Computed values

* Ruddlesden–Popper LaNaO4Ti: r2SCAN meta-GGA density ρ 4.91 g/cm³, ΔE vs. competing phases 2 meV atom⁻¹, cohesive energy Ec 6.25 eV per atom
* Ba3Bi2O8 (barium bismuth oxide) (space group #166), (11-23) face: r2SCAN meta-GGA surface formation energy 0.51 J/m2
* Sr2CoTeO6 (space group P21/c): r2SCAN+U volume per atom 12.6 Å³/atom
* PbTh2N2 (lead thorium nitride) (space group #139): r2SCAN meta-GGA density ρ 9.65 g/cm³, ΔE vs. competing phases -24 meV atom⁻¹, cohesive energy Ec 6.41 eV per atom, electronic DOS g(EF) 0.32 per eV per atom
* SiTe4Zn2 (space group #82), light: 520, lifetime: 1, gap: HSE06, bands: semilocal: a photovoltaic cell's simulation (drift-diffusion, with HSE06's gap and AMSET on r2SCAN's bands) laser power converter efficiency at a wavelength of 520 nm 33.5 %, open-circuit voltage under 520 nm laser illumination 0.97 V, Jsc/Pin (520 nm laser) 416 mA/W, J–V curve fill factor at a laser wavelength of 520 nm 83 %
* SrCu3Sn4O12 (space group Im-3): r2SCANh computed Eg 2.89 eV
* BaMgO6SrW (space group #216): HSE06 hybrid DFT computed smallest valence-to-conduction band separation at the same k-point 4.40 eV
* Mg3Ga2Se6 (magnesium gallium selenide) (space group #146): r2SCANh computed smallest valence-to-conduction band separation at the same k-point 2.45 eV, computed fundamental gap including spin–orbit effects 2.39 eV, density ρ 3.92 g/cm³, ΔE vs. competing phases 44 meV atom⁻¹
* Cs2AgF4 (cesium silver fluoride) (space group #64), (401) face: r2SCAN meta-GGA surface formation energy 0.23 J/m2
* Sc2In (space group P63/mmc): r2SCAN meta-GGA E_form -0.48 eV per atom
* Mg2RuH6 (magnesium ruthenium hydride) (space group #225): r2SCAN meta-GGA K0 81 GPa
* hexagonal Mg2Ni, (0001) face, nonmagnetic calculation: r2SCAN meta-GGA work function φ 3.45 eV
* Ca(PF6)2 (space group P-4m2): HSE06 hybrid DFT computed smallest valence-to-conduction band separation at the same k-point 10.37 eV
* Fe3Al2Si4 (iron aluminum silicide) (space group #63), element: Fe: r2SCAN, contact part Fe contact hyperfine field Bc 0.00 T
* ClF2OP (space group #62), (100) face: r2SCAN+rVV10 surface formation energy 0.12 J/m2
* Sc2FeSi2 (space group C2/m): r2SCAN meta-GGA maximum local magnetic moment 1.90 μ_B, magnetic polarization J 0.00 T, Fermi-level spin polarization magnitude 0.00 %, min(E_non-FM) − EFM -69 meV per magnetic atom
* InPS4 (space group #82), (121) face: r2SCAN meta-GGA surface formation energy 0.35 J/m2
* V7Ge (space group Pm-3): r2SCAN meta-GGA K0 194 GPa
* Ni2HfSb (nickel hafnium antimonide) (space group #194): r2SCAN meta-GGA K0 165 GPa
* anti-Ruddlesden-Popper Ba4OSb2: G0W0 with spin-orbit coupling computed Eg 1.37 eV
* Fe-Al compound Fe7Al12 (space group #2): DFT (PBEsol) volume per atom 13.1 Å³/atom
* Mg-Rh-Bi compound Mg3Rh3Bi (space group #166): r2SCAN meta-GGA E_form -0.42 eV per atom
* CaLa2S4 (calcium lanthanum sulfide) (space group #122): G0W0@r2SCAN (with r2SCAN's spin-orbit coupling added) smallest direct bandgap in single-shot GW (G₀W₀) with spin–orbit effects 3.56 eV, computed energy of the minimum direct gap above Eg in G₀W₀ with SO coupling 0.00 eV
* SrH2Cl4 (space group Fddd): r2SCAN+rVV10 E_form -1.57 eV per atom
* La2MnTiO6 (lanthanum manganese titanium oxide) (space group #14): PBEsol+DMFT at 600 K smaller of the magnetic-ion shares of the valence and conduction band edge states in DMFT, taken as 0 when no gap exists or a wide band sets it 0.00 %
* NaLi2Cu3As2 (sodium lithium copper arsenide) (space group #166): r2SCAN meta-GGA net magnetic moment μ 0.00 μB per atom
* Ba2Sr(PO4)2 (space group R-3m): r2SCAN meta-GGA net magnetic moment μ 0.00 μB per atom
* V3GaN (vanadium gallium nitride) (space group #63): PBEsol+DMFT at 600 K, paramagnetic effective mass enhancement from dynamical mean-field theory 1.34, Sommerfeld constant per formula unit calculated within DMFT 13.6 mJ/(mol K²), instantaneous local moment from dynamical mean-field theory 1.863 μ_B, long-time μ_loc (DMFT) 0.24 μ_B, gap in the paramagnetic DMFT spectral function 0.0 eV
* SmNiO3 (space group Pnma): r2SCAN meta-GGA E_form -2.49 eV per atom
* Ca2GaGeN (space group #11): r2SCAN meta-GGA (remark: the magnetic order is undecided) maximum local magnetic moment 0.02 μ_B, magnetic polarization J 0.03 T, Fermi-level spin polarization magnitude 56 %
* zinc-blende GaSb (space group #216): r2SCAN+rVV10 E_form -0.21 eV per atom [expt.: formation enthalpy -45.91 kJ/mol (298 K, tin solution calorimetry)]
* Mn-Ga compound Mn5Ga3 (space group #65), (110) face: r2SCAN meta-GGA surface formation energy 1.44 J/m2